Crystal  Space group  System  Functional  Remark  Result  observed
In4AsPN2  P-42m  -  DFT-PBEsol  -  volume 20.6 Å³ per atom  -
SnSi2Ge3  P3m1  Al incorporated on the Sn sublattice (Al_Sn), sublattice concentration 1/4  DFT-r2SCAN  doubtful: it includes the strain energy of another functional's geometry  substitution energy -0.37 eV  -
Ca2SrPBi  -  (110) film, about 9 Å thick (on the ordered crystal's own axes), with Sb for the outermost Bi  DFT-HSE06  -  electron affinity 2.99 eV  -
MnCrGe2  Fm-3m  -  DFT-PBE  -  magnetic moment 0.71 μB per atom  -
InGaS2  -  Cd incorporated on the Ga sublattice (Cd_Ga) in a sheet, sublattice concentration 1/9  DFT-r2SCAN  doubtful  ionization energy 6.46 eV  -
Sc2TiSiO7  Cm  -  SevenNet-0 (machine-learned potential)  -  volume 12.6 Å³ per atom  -
RuNi  R-3m  -  DFT-PBE  -  formation energy 0.17 eV per atom  -
3R-MoSe2  -  freestanding sheet, 2 ML  DFT (LDA)  doubtful  electron effective mass 0.71 electron masses  -
CsMgBr3  R-3m  -  DFT-r2SCAN  -  density 4.055 g/cm³; mean distance to the nearest neighbour 2.904 Å; lattice constant a 7.667 Å; lattice constant c 28.74 Å; mean distance from Br to its 2 nearest neighbours 2.674 Å  -
TiGeSi2N4O2  P1  -  DFT-PBE  -  transverse speed of sound in a polycrystal 4.279 km/s; elastic Debye temperature 590.4 K  -
GaB5As6  Pmm2  neutral B vacancy defect (Vac_B) (site 3 of 3), 24 atoms per supercell, pure elements as reference  DFT (LDA)  -  formation energy 2.02 eV  -
SnSi3  P-3m1  (10-10) face, 3.5 Å thick hydrogen-passivated film  revTPSS  -  ionization energy 4.76 eV  -
IrRh4Al5  P4/m  neutral Al vacancy (next to 8 Rh), 30-atom cell  DFT-PBEsol  -  mean outward shift of the defect site's first shell of neighbours -0.002 Å; largest shift of a host atom 0.063 Å  -
Ag  Cmcm  -  MACE-MPA-0 (machine-learned potential)  -  volume 18.0 Å³ per atom  Ag (Fm-3m): volume = 17.05 Å³/atom (293 K, diffraction)
In2AlAs3  I-4m2  neutral In vacancy defect (Vac_In), 30 atoms per supercell, pure elements as reference  revTPSS  doubtful: it includes the strain energy of another functional's geometry  formation energy 3.22 eV  -
tetragonal SrSi2  -  -  PBEsol+D3(BJ)  -  density of states within about 0.2 eV of the Fermi level 0.305 states/eV per atom  -